Simulation summary

r²SCAN run on TaTe4 (space group P4/mcc) finished: V/N = 30.2 Å³/atom; vs experimental value: TaTe4 (P4cc): volume = 28.89 Å³/atom (diffraction)
GGA-PBEsol run on anatase-type ZrO2, biaxial ε∥ = +1.5%, (001) plane finished: V/N = 14.4 Å³/atom; vs experimental value: unstrained ZrO2 (P21/c): volume = 11.88 Å³/atom (diffraction)
GGA-PBE run on ZnHgCdS3 (space group P3m1, trigonal), biaxial ε∥ = +1%, (0001) plane finished: E_strained − E_unstrained = 1.251 meV atom⁻¹, direction-averaged in-plane stress σip (positive for tension) = 0.956 GPa
DFT-LDA run on ordered ZrS1.25Se0.75, atomically thin sheet, both in-plane lattice constants changed by +1.6% finished: EA = 5.46 eV
r2SCAN+rVV10 run on Pt2SnS2Te3Se, atomically thin sheet, uniaxial ε = +1.2% along the shortest lattice translation (remark: doubtful) finished: EA = 4.20 eV
LAK run on SbAsN2, atomically thin sheet finished: calculated E_gap = 2.35 eV
DFT-LDA run on HfS2, atomically thin sheet finished: EA = 5.41 eV
GGA-PBE run on ordered CdSe0.5Te0.5 (space group R3m, rhombohedral) finished: B0 = 39 GPa
PET-OMat-S (machine-learned potential) run on ordered Hf0.5Zr0.5N (space group P-6m2, hexagonal), (10-10) biaxial strain, ε∥ = +2.25%, ε⊥ = 0 finished: E_strained − E_unstrained = 20.98 meV atom⁻¹, direction-averaged in-plane stress σip (positive for tension) = 12.08 GPa
r²SCAN run on AlMoWNi (space group F-43m, cubic) finished: mean density of states in a window of roughly ±0.2 eV centred on EF = 0.773 states/eV per atom, mean carrier speed at the Fermi energy = 3.189 10⁵ m/s
PET-OMat-S (machine-learned potential) run on PtNi4 (space group R-3m) finished: formation energy from the elements = 0.03 eV atom⁻¹
PET-OMAD-S (machine-learned potential) run on AlBaGe (space group P-6m2, hexagonal), biaxial ε∥ = +2.25%, (0001) plane (remark: without LO-TO splitting) finished: ω_max(Γ) = 304 cm^-1
r²SCAN run on ordered Mg0.5Cd0.25Zn0.25S (space group Cm, monoclinic) (remark: doubtful: it includes the strain energy of another functional's geometry) finished: formation energy from the elements = -1.26 eV atom⁻¹
GGA-PBEsol run on ordered Ba0.5Sr0.5ZrO3 (space group P4/mmm, tetragonal), biaxial ε∥ = +2.4%, (001) plane (remark: doubtful) finished: E_strained − E_unstrained = 17.27 meV atom⁻¹
GGA-PBE run on Ir3RuO8 (space group R-3, rhombohedral) finished: lowest zone-centre optic mode frequency (negative when imaginary) = 186.0 cm^-1
GGA-PBE run on SrPb3S2Se2 (space group R-3m) finished: me* = 0.18 m0
B3LYP run on zinc-blende CdS (space group F-43m, cubic), -1.5% strain applied along the [001] axis finished: calculated E_gap = 2.34 eV; vs experimental value: unstrained CdS (sphalerite, F-43m): band gap = 2.42 eV (298 K)
HSE06@PBE run on Cd2HgZnS4 (space group P3m1), P3m1 order with 20% unlike pairs finished: calculated E_gap = 1.62 eV
DFT-LDA run on MoPtS4 (space group P2/m) finished: formation energy from the elements = -0.59 eV atom⁻¹
GGA-PBE run on Sn3STe2 (space group P-3m1, trigonal) finished: lowest zone-centre optic mode frequency (negative when imaginary) = -63.53 cm^-1
MACE-MPA-0 (machine-learned potential) run on TaSbO5 (space group I4mm, tetragonal) finished: V/N = 19.0 Å³/atom
PET-OMat-S (machine-learned potential) run on MgZnGaAl3O8 (space group R3m), -0.8% biaxial strain in the (0001) plane finished: E_strained − E_unstrained = 1.619 meV atom⁻¹, direction-averaged in-plane stress σip (positive for tension) = -3.240 GPa
rVV10 run on AlGa2B2N5 (space group Imm2, orthorhombic), biaxial ε∥ = -1.2%, (001) plane finished: lowest zone-centre optic mode frequency (negative when imaginary) = 148.8 cm^-1
GGA-PBE run on ZnSiN2 (space group P3m1) finished: me* = 0.24 m0